In experiments on BiVO4 (Pbcn), the volume is 13.44 Å³/atom (diffraction). According to r²SCANh, tetragonal scheelite BiVO4 has an average volume per atom of 13 Å³ per atom.
According to LDA, yellow-phase CsSnI3 (Pnma) has a theoretical lowest direct bandgap of 1.91 eV.